Simulation summary

bcc V, ε$_{biax}$ = -0.75% in the (110) plane by MEAM (force field) => volume per atom 13.8 Å³/atom; vs experiment: unstrained V (Im-3m): volume 13.85 Å³/atom (diffraction)
GaRuLa in P4/nmm by PET-MAD-S 1.6 (machine-learned potential) => volume per atom 23.0 Å³/atom
Nb$_2$TiC in P6$_3$/mmc by PBEsol => volume per atom 14.7 Å³/atom
rosiaite (PbSb$_2$O$_6$), at 12 gigapascals by vdW-DF-cx => volume per atom 13.5 Å³/atom; vs experiment: PbSb2O6 (P-31m) at ambient pressure: volume 14.54 Å³/atom (diffraction)
fluorite CdF$_2$ in Fm$\bar{3}$m by PBEsol => volume per atom 13.1 Å³/atom; vs experiment: volume 13.03 Å³/atom (diffraction)
hcp Ca, input structure: Cmcm, No. 63 by r2SCAN => volume per atom 43.4 Å³/atom; vs experiment: Ca (Fm-3m): volume 43.93 Å³/atom (298 K, diffraction)
Heusler Pd$_2$LiGe by optB88-vdW => volume per atom 14.4 Å³/atom
galena (PbS) in Fm-3m, +1% biaxial strain in the (001) plane by r2SCAN => volume per atom 27.1 Å³/atom; vs experiment: unstrained PbS (Fm-3m): volume 26.06 Å³/atom (250 K, diffraction)
TiHfN$_2$ in P$\bar{6}$m2 by PBEsol => volume per atom 10.4 Å³/atom
bcc Nb, at 6 gigapascals by vdW-DF-cx => volume per atom 17.1 Å³/atom; vs experiment: Nb (Im-3m) at ambient pressure: volume 18.07 Å³/atom (diffraction)
zinc-blende AlAs in F$\bar{4}$3m by PET-OMat-S (machine-learned potential) => volume per atom 23.6 Å³/atom; vs experiment: volume 22.67 Å³/atom (diffraction)
Lu in P63/mmc by r2SCAN => volume per atom 29.0 Å³/atom; vs experiment: volume 29.69 Å³/atom (diffraction)
rock-salt LiCl by PBEsol => volume per atom 16.3 Å³/atom; vs experiment: volume 17.00 Å³/atom (diffraction)
MgZn2S3 in I-4m2 by WC => volume per atom 20.7 Å³/atom
CdS in Cmc21 by PBE => volume per atom 25.9 Å³/atom; vs experiment: CdS (F-43m): volume 24.81 Å³/atom (diffraction)
rock-salt CaSe by LDA => volume per atom 24.3 Å³/atom
matlockite-type BaFI by PBE => volume per atom 30.4 Å³/atom; vs experiment: volume 28.74 Å³/atom (diffraction)
zinc-blende GaP, ε$_{biax}$ = -1.6% in the (001) plane by PBEsol => volume per atom 19.7 Å³/atom; vs experiment: unstrained GaP (F-43m): volume 20.24 Å³/atom (diffraction)
TlCuTe$_2$ in I$\bar{4}$2d by PBEsol => volume per atom 30.6 Å³/atom
Rb$_2$SiF$_6$ in Fm$\bar{3}$m by PBEsol => volume per atom 16.5 Å³/atom
CsCl-type BeNi by PBEsol => volume per atom 8.6 Å³/atom
AuYGe in P6$_3$mc by PET-OMat-S (machine-learned potential) => volume per atom 21.2 Å³/atom; vs experiment: volume 20.52 Å³/atom (diffraction)
AuGa2 in Fm-3m, at 10 GPa by r2SCAN => volume per atom 17.3 Å³/atom; vs experiment: AuGa2 (Fm-3m) at ambient pressure: volume 18.57 Å³/atom (diffraction)
Ca2Bi in I4/mmm by LDA => volume per atom 30.7 Å³/atom; vs experiment: volume 30.71 Å³/atom (diffraction)
Li$_4$SeS in P4/mmm by PBEsol => volume per atom 16.3 Å³/atom
CuAu-ordered Ga$_2$PAs by PET-MAD-S 1.6+D3(BJ) (machine-learned potential) => volume per atom 21.2 Å³/atom
antifluorite Rb$_2$S, at 8 gigapascals by PBEsol => volume per atom 29.1 Å³/atom; vs experiment: Rb2S (Fm-3m) at ambient pressure: volume 37.31 Å³/atom (diffraction)
rock-salt MgS in Fm-3m by PET-MAD-S 1.6 (machine-learned potential) => volume per atom 17.6 Å³/atom; vs experiment: volume 17.61 Å³/atom (diffraction)
Li$_2$CN$_2$ in I4/mmm by rSCAN => volume per atom 11.7 Å³/atom; vs experiment: volume 11.78 Å³/atom (diffraction)
GaBPSb in P3m1, ε$_{biax}$ = +3% in the (0001) plane by PBEsol => volume per atom 20.0 Å³/atom
gamma-CuTi by PBEsol => volume per atom 13.8 Å³/atom; vs experiment: volume 14.22 Å³/atom (diffraction)
InBN$_2$ in P$\bar{4}$m2 by r2SCAN => volume per atom 10.0 Å³/atom